First-principles data

- iridium tribromide (IrBr<sub>3</sub>) (C2/m, No. 12): r2SCAN+rVV10//rev-vdW-DF2 (remark: not checked against measurements; has imaginary modes) E<sub>form</sub> (from solid Ir and Br₂ gas) -0.62 eV/atom
- Ti2N (P42/mnm): PBEsol on r2SCAN geometries E<sub>form</sub> -1.47 eV/atom; vs measured: formation enthalpy = -1.373 eV/atom (handbook value quoted as experimental)